formula	space group	case	measured	method	remark	result
monoclinic Lu2O3	C2/m	-	Lu2O3 (I213): volume 13.94 Å³/atom (diffraction)	r2SCAN+rVV10	-	volume 12.7 Å³/atom
HfSn(PO4)2	C2	-	-	DFT (PBE)	-	density 4.10 g/cm³; energy above competing phases 8 meV/atom; cohesive energy 5.89 eV/atom
K$_{2}$InIO$_{6}$	Fm-3m	-	-	DFT (PBE)	-	volume 13.8 Å³/atom
LuMgNiAl$_{3}$	Cmcm	-	-	DFT (PBE)	-	net moment 0.00 μB/atom
Co$_{3}$Si	Fm-3m	j: 0.44, double counting: fixed, kelvin: 600	Co3Si (phase not stated): band gap 0 eV (metallic, no gap)	PBEsol+DMFT at 600 K with J = 0.44 eV and a fixed double counting, paramagnetic	-	paramagnet's gap by DMFT 0.0 eV; mass enhancement by DMFT 2.1; electronic heat capacity coefficient γ by DMFT, per formula unit 97.1 mJ/(mol K²); paramagnet's largest lasting local moment along one axis by DMFT 0.9 μB; largest instantaneous local moment along one axis by DMFT 1.51 μB
ReNiB	Pnma	-	-	r2SCAN meta-GGA	-	shear modulus 136 GPa; Young's modulus 360 GPa
Ni$_{2}$Hf$_{3}$Ta$_{2}$O$_{13}$	C2/m	-	-	DFT (PBE)	-	computed band gap 1.17 eV
Cs3Ag4C16Cl7	Pm	-	-	r2SCAN+rVV10	-	net moment 0.00 μB/atom
Pr2SnS5	Pbam	-	-	HSE06 hybrid DFT	4f levels left out	computed band gap 0.57 eV
CuPtO2	Pmmm	-	-	r2SCAN meta-GGA	-	density 10.14 g/cm³; energy above competing phases 60 meV/atom; cohesive energy 4.42 eV/atom; states at Fermi level 0.35 per eV per atom
Ba$_{3}$FeRhO$_{7}$	I4mm	-	-	r2SCAN meta-GGA	-	density 6.73 g/cm³; energy above competing phases 36 meV/atom; cohesive energy 5.18 eV/atom; states at Fermi level 0.29 per eV per atom
NaVN$_{2}$	P4/nmm	-	-	the RPA on formation and cohesion (on r2SCAN's orbitals)	-	formation energy by the RPA -0.71 eV per atom
GdSbF$_{6}$	R3	-	-	r2SCAN+rVV10	-	energy of formation -3.34 eV/atom
USi2	I41/amd	-	-	DFT (PBE)	-	net moment 0.00 μB/atom
LiHS	Cmc21	-	LiHS (phase not stated): formation enthalpy -60.1 kcal/mol (298 K)	r2SCAN meta-GGA	-	energy of formation -0.80 eV/atom
RbCoO$_{2}$	Pna2$_{1}$	-	-	HSE06 hybrid DFT	-	largest atomic moment 2.80 μB; magnetisation 0.00 T; lead of parallel spins over the best other order -244 meV per magnetic atom
Cu2ZnSnS4	I-4	-	-	HSE06 hybrid DFT	-	computed band gap 1.31 eV
SrFeO$_{2}$F	Imma	-	-	r2SCAN meta-GGA	-	net moment 0.00 μB/atom
SrCoN	Cmcm	-	-	r2SCAN meta-GGA	-	energy of formation -0.57 eV/atom
titanium tribromide	Pm-3m	-	TiBr3 (phase not stated): density 4.4 g/cm³	rev-vdW-DF2	-	density 3.60 g/cm³; states at Fermi level 0.59 per eV per atom
ZnNi$_{2}$F$_{6}$	P4$_{2}$/mnm	-	-	r2SCAN meta-GGA	-	density 4.89 g/cm³; energy above competing phases 2 meV/atom; cohesive energy 4.15 eV/atom
La$_{2}$Cu$_{9}$Al$_{8}$	R-3m	-	-	r2SCAN meta-GGA	-	net moment 0.00 μB/atom
SrDyV2O6	P-1	-	-	r2SCAN+U	-	volume 11.4 Å³/atom
Nb$_{5}$W$_{2}$Re$_{2}$Sn	R-3m	-	-	r2SCAN meta-GGA	-	density 12.85 g/cm³; cohesive energy 6.80 eV/atom; states at Fermi level 0.42 per eV per atom
ZnCoGe$_{2}$O$_{6}$	C2/c	-	-	r2SCAN+U	-	net moment 0.00 μB/atom
C3H4O2Se	P-1	-	-	r2SCAN+rVV10	-	density 2.25 g/cm³; energy above competing phases 289 meV/atom; cohesive energy 4.44 eV/atom
ordered Hg$_{0.5}$Cd$_{0.5}$F$_{2}$	I4$_{1}$/amd	-	-	DFT (PBE)	-	volume 14.3 Å³/atom
FeGa3O6	Cm	-	-	r2SCAN+U	-	largest atomic moment 3.98 μB; magnetisation 0.00 T; lead of parallel spins over the best other order -17 meV per magnetic atom
K$_{2}$CuNiF$_{6}$	I4/mmm	-	-	r2SCAN meta-GGA	-	volume 12.9 Å³/atom
La$_{2}$CdSb$_{4}$	P-4m2	-	-	r2SCAN meta-GGA	-	bulk modulus 56 GPa
Zr$_{3}$Te$_{2}$S$_{2}$Br$_{4}$	P2/m	-	-	HSE06 with spin-orbit coupling	-	excess of the least direct gap over the band gap with spin-orbit coupling in HSE06 0.01 eV
W$_{4}$CoSi	I422	(110)-oriented surface	-	r2SCAN meta-GGA	-	surface energy 3.20 J/m2